Calculated properties

1. In3GaP3Sb (Cm, No. 8), -1.5% uniaxial strain along [010]: DFT (r2SCAN) energy relative to the unstrained cell 1.719 meV/atom, uniaxial stress, positive in tension -1.381 GPa
2. SrGa2P2 (P63/mmc): PET-OMat-S (machine-learned potential) volume 23 Å³ per atom
3. Al4PAsSb2 (Cm): evGW0@r²SCAN computed band gap 1.5 eV
4. GaNbO4 (P1, No. 1), P1 order with 59% unlike pairs: DFT (r2SCAN) volume 13 Å³ per atom [experiment: GaNbO4 (C2): volume 12.59 Å³/atom (diffraction)]
5. BaCa3Au6Cu2 (R3m, No. 160): MACE-MPA-0 (machine-learned potential) lowest optical phonon at the zone centre (negative if imaginary) 19.63 cm⁻¹
6. Nb2Ni3Si4 (P-3m1): DFT (LDA) density of states within about 0.2 eV of the Fermi level 0.383 states/eV per atom
7. Pb3Hg2S5 (C2/m, No. 12): hybrid DFT (HSE06) mean distance from the Hg site to its 6 nearest neighbours 2.891 Å
8. Cd2AlBiO6 (R3, No. 146), on the lattice of Cd2GaBiO6: hybrid DFT (HSE06) mean distance to the nearest neighbour 2.036 Å, mean distance from the Al site to its 6 nearest neighbours 1.975 Å